DFT results

rock-salt LuS (Fm-3m) by r2SCAN+rVV10 => formation energy -2.2 eV per atom; vs observed: formation enthalpy -416.6 kJ/mol, or -2.159 eV/atom (powder, 298 K, Knudsen effusion mass spectrometry with Gibbs-Duhem integration)
TaRu2Al (P4/mmm) by DFT (r2SCAN) => formation energy -0.8 eV per atom
ordered Zr0.5Ti0.5H (Pmmm) by PW91 (remark: doubtful: it includes the strain energy of another functional's geometry) => formation energy -0.4 eV per atom
ordered Cd0.75Hg0.25S0.25Te0.75 (Pmm2) by r2SCAN+SOC (remark: doubtful: it includes the strain energy of another functional's geometry) => formation energy -0.5 eV per atom
AlNbO4 (P-1) by DFT (PBEsol) => formation energy -2.8 eV per atom
LuTaO4 (P-4m2) by DFT (PBE) => formation energy -3.1 eV per atom
TaMoN2 (Imm2) by DFT (PBEsol) => formation energy -1.0 eV per atom
ordered Cd2Ge0.5Si0.5O4 (P3m1) by PBEsol+D3(BJ) => formation energy -1.6 eV per atom
LaScInBiO6 (Pm) by optB86b-vdW (remark: doubtful: it includes the strain energy of another functional's geometry) => formation energy -2.5 eV per atom
SrBaTi2O6 (Fm-3m) by DFT (PBE) => formation energy -3.1 eV per atom
D03-ordered Fe3Al by PET-OMat-S (machine-learned potential) => formation energy -0.2 eV per atom; vs observed: formation enthalpy -78 kJ/mol, or -0.202 eV/atom (assessed experimental data)
Au4C2Ge (R3m) by DFT-LDA => formation energy 1.2 eV per atom
MgZn2Se3 (Pmm2) by DFT (PBE) => formation energy -0.9 eV per atom
L12 Pt3Mn (Pm-3m), spins ferromagnetic by DFT (PBE) => formation energy -0.4 eV per atom
BaGdSi4 (Immm) by DFT (PBEsol) => formation energy -0.5 eV per atom
ordered In0.5Al0.5As0.5P0.5 (Pmm2) by DFT (PBE) => formation energy -0.4 eV per atom